Computed values

At the RPBE level, Nb₂C (niobium subcarbide) (Fd3̄m) (remark: doubtful: it includes the strain energy of another functional's geometry) shows an E_form of -0.5 eV atom⁻¹. When Nb2C (Mo2C type, hexagonal, P63/mmc) is measured, the formation enthalpy is -190 kJ/mol (298 K).

According to PBE, Hf₂NiCu (Amm2) (+0.5% biaxial strain parallel to (001)) has a DOS near E_F (about ±0.2 eV) of 0.974 states/eV per atom, an average electron speed at the Fermi level of 2.216 10⁵ m/s, a strain energy E_s of 0.527 meV/atom and an average in-plane stress (tensile positive) of 0.962 GPa.

At the SCAN level, BiSb (bismuth antimonide) (R3m) (uniaxially strained by +4.5% along [0001]) shows a lowest zone-center optical phonon frequency (negative if imaginary) of 84.10 cm^-1.

According to rev-vdW-DF2, SnPb₃O₄ (I4mm) (-2.4% biaxial strain parallel to (001)) has a calculated band-gap energy of 0.8 eV.

According to PBE, KCu₂NbSe₄ (Ama2) (-2.4% biaxial strain parallel to (001)) has a cell parameter a of 7.648 angstrom, a b-axis lattice constant of 18.86 angstrom, a lattice constant c of 5.776 angstrom, a crystallographic density D_x of 4.585 g/cm^3, a ⟨d_NN⟩ of 2.561 angstrom and a shortest Nb–neighbor distance in the first coordination shell of 2.420 angstrom. As measured, KCu2NbSe4 (Ama2) has a = 7.645, b = 18.791, c = 5.663 Å (single crystal, 106 K, single-crystal X-ray diffraction, on the paper's own axes).

At the PBE+rVV10L level, W3NbS7Se (P3m1) (remark: doubtful: it includes the strain energy of another functional's geometry) shows an E_form of -0.9 eV atom⁻¹.

According to PBE, Ta₆CAsN₄ (Pm) (+3% [100] uniaxial strain, lateral dimensions fixed) has a DOS near E_F (about ±0.4 eV) of 0.218 states/eV per atom, a strain energy E_s of 12.68 meV/atom and a uniaxial stress (+ tensile, − compressive) of 10.23 GPa.

According to PBE, CoAuC2Se2 (Pc) (-1% biaxial strain in the (001) plane) has an average volume per atom of 14 Å^3/atom.

At the PBE level, YScO3 (I4/mcm) (remark: doubtful: it includes the strain energy of another functional's geometry) shows an E_form of -3.4 eV atom⁻¹.

At the PBEsol level, SrAuSi3 (I4mm) shows an average volume per atom of 19 Å^3/atom.

At the PET-OMat-S (machine-learned potential) level, Ti₃WNi₂Al₆ (P2/m) shows an E_form of -0.4 eV atom⁻¹.

According to GW (G₀W₀@PBE), γ-indium(II) selenide (R3m) (uniaxially strained by -3% along [0001]) (remark: doubtful: a single step from semilocal orbitals may not be sound here) has a calculated band-gap energy of 0.4 eV. As measured, unstrained InSe (rhombohedral, R3m) has a band gap of 1.32 eV (indirect).

According to PBE, SnSi₃O₈ (P3) (keeping the GeSi₃O₈ lattice) has a CBM effective mass of 0.72 mₑ.

At the PBE+D3(BJ) level, laffittite (AgHgAsS₃) (-1% biaxial strain parallel to (001)) (remark: doubtful) shows a hole conductivity effective mass (directional harmonic mean) of 1.093 mₑ.

At the PET-OMAD-S+D3(BJ) (machine-learned potential) level, GaScN2 (R-3m) shows an average volume per atom of 10 Å^3/atom.

At the PBE+U level, K₂CoV₂O₇ (P4̄2₁m) shows an E_form of -2.3 eV atom⁻¹.

According to PBE+U, Co₆MnO₈ (R3̄m) has a magnetization M of 0.2 μB per atom.

According to PBE, ScBiRu₂O₆ (P4/mmm) (remark: doubtful) has a DOS near E_F (about ±0.2 eV) of 0.332 states/eV per atom.

At the PBEsol level, Ba₂ZrTiO₆ (Fm3̄m) (-2% biaxial strain parallel to (001)) (remark: without LO-TO splitting) shows a highest-frequency Γ mode without LO–TO splitting of 823 cm^-1.

According to PBE, Sc₂GaN₃ (P3̄m1) (keeping the Sc₂AlN₃ lattice) has a CBM effective mass of 0.39 mₑ.

According to PBEsol, Ga₂Al₂SbAs₃ (P4̄m2) has a crystallographic density D_x of 4.603 g/cm^3, a ⟨d_NN⟩ of 2.493 angstrom, a cell parameter a of 4.100 angstrom, a lattice constant c of 11.59 angstrom and a mean bond length between the Sb site and its 4 nearest neighbours of 2.618 angstrom.

At the PBE level, Ni₈CO (P4/mmm) (spin polarisation off) shows a DOS near E_F (about ±0.2 eV) of 1.548 states/eV per atom.

According to PET-OMAD-S (machine-learned potential), rock-salt niobium mononitride has a bulk modulus K of 351 GPa. When it is measured, the bulk modulus is 348 GPa.

According to PBEsol, FeCo2Ni4Ag (Pmm2) has a magnetization M of 1.0 μB per atom.